First-principles data

With r²SCAN, we obtain for a (100)-oriented surface of tetragonal HfNbAg in P4/nmm (film 8.5 angstroms in thickness) a work function of 3.65 eV.

Calculations on a Pd-on-Al substitution (PdAl) in chalcopyrite silver thioaluminate (1/8 substitution) with PBEsol (remark: doubtful) yield a substitution energy of 3.80 eV.

With PET-OMAD-S (machine-learned potential), we obtain for a Se-on-P substitution (SeP) (site 1 of 6) in monoclinic ordered In0.5Al0.5P in Pm (1/12 substitution) a substitution energy of -0.39 eV.

Calculations on trigonal TbAl2Si2 in P-3m1 with PBEsol yield a volume of 19.6 Å³/atom. Experimentally, it has a volume of 20.00 Å³/atom (diffraction).

With PBEsol, we obtain for a neutral Y vacancy (VY) (site 2 of 3) in triclinic Y6RuI10 in P-1 (34-atom simulation cell) (remark: doubtful: the cell isn't fully relaxed) a calculated widest gap near the Fermi level of 1.070 eV and a calculated gap between filled and empty levels of 0.000 eV.

Calculations on BaLa2Pt in R-3m with PET-MAD-S 1.6 (machine-learned potential) yield a shear modulus (Hill average) of 7.78 GPa, a Young's modulus (Hill average) of 20.70 GPa, an elastic constant C11 of 42.52 GPa, an elastic constant C12 of 17.95 GPa, an elastic constant C13 of 11.36 GPa and an elastic constant C33 of 25.54 GPa.

With LDA, we obtain for a neutral S-on-Te antisite (next to 2 Mo and 1 W) in a sheet of WMoS2Te2 (36-atom cell) (remark: doubtful) an electron affinity of 3.58 eV.

Calculations on a (110)-oriented surface of monoclinic CaV3O8 in C2/m (film 14.0 angstroms in thickness) with HSE06 yield a calculated band gap of 2.50 eV.

Calculations on a (100)-oriented surface of tetragonal Cd3Zn2SeTe4 in I-4m2 (film 4.4 angstroms in thickness) with PBEsol yield an ionization energy of 5.24 eV.

With MGGAC, we obtain for monoclinic Fe6Co2PdNi3 in P2/m a density of states within about 0.4 eV of the Fermi level of 0.721 states/eV per atom, a spin polarisation near the Fermi level of -63.05 % and a largest spin moment on one atom of 2.979 μB.

With PBEsol+D3, we obtain for rhombohedral ordered InP0.125As0.875 in R3m a calculated gap between filled and empty levels of 0.000 eV.

Calculations on a (100)-oriented surface of tetragonal Sr4Sb2O in I4mm (film 4.9 angstroms in thickness) with AM05 yield an electron affinity of 0.30 eV.

Calculations on tetragonal Y2AgSn in P4/mmm with r2SCAN+SOC yield a density of states within about 0.4 eV of the Fermi level of 0.721 states/eV per atom.

With r2SCAN+rVV10, we obtain for the (10-10) surface of Ta2Co3Si in P63/mmc (8.3 Å film) a work function of 4.63 eV.

With r²SCAN, we obtain for Ga3B5In4P8As4 in C2 an energy of formation of -0.14 eV/atom.

Calculations on rhombohedral Cr4SbSe8 in R-3m with LDA yield a density of states within about 0.4 eV of the Fermi level of 0.468 states/eV per atom, a spin polarisation near the Fermi level of 87.80 % and a largest spin moment on one atom of 3.385 μB.

With r2SCAN+SOC, we obtain for a (101)-oriented surface of tetragonal Hf3Ru2Ir in P4/mmm (film 9.2 angstroms in thickness) (remark: doubtful: it includes the strain energy of another functional's geometry) a surface energy of 2.61 J/m2.

Calculations on a Cd-on-Ga substitution (CdGa) (site 4 of 8) in monoclinic Ga8Te3Se3S2 in Cm (1/16 substitution) with LDA (remark: doubtful: it includes the strain energy of another functional's geometry) yield a substitution energy of 0.66 eV.

Calculations on orthorhombic La3InO6 in Cmc2_1 with DD-r2SCANH yield a calculated widest gap near the Fermi level of 5.273 eV and a calculated gap between filled and empty levels of 5.273 eV.

With PET-MAD-S 1.6 (machine-learned potential), we obtain for a B-on-C substitution (BC) in monoclinic Ti3TaC in C2/m (1/6 substitution) a substitution energy of 1.57 eV.

Calculations on Cd substituting for Ir in IrO2 in Pa-3 (1 in 16) with BLYP (remark: doubtful: the average over energy may be far from the value at the Fermi level itself, and can even change the other way) yield a density of states within about 0.4 eV of the Fermi level of 0.615 states/eV per atom.

Calculations on triclinic Ag6Ga4Al2Se9S3 in P1 with HSE06 yield a calculated band gap of 1.93 eV.

With SCAN, we obtain for a Se-on-As substitution (SeAs) (site 1 of 3) in rhombohedral GaAl6As7 in R3 (1/28 substitution) (remark: doubtful: it includes the strain energy of another functional's geometry) a substitution energy of 0.54 eV.

Calculations on a (010)-oriented surface of monoclinic Ca5ZnO6 in C2/m (film 5.0 angstroms in thickness) with LDA yield an ionization energy of 3.30 eV.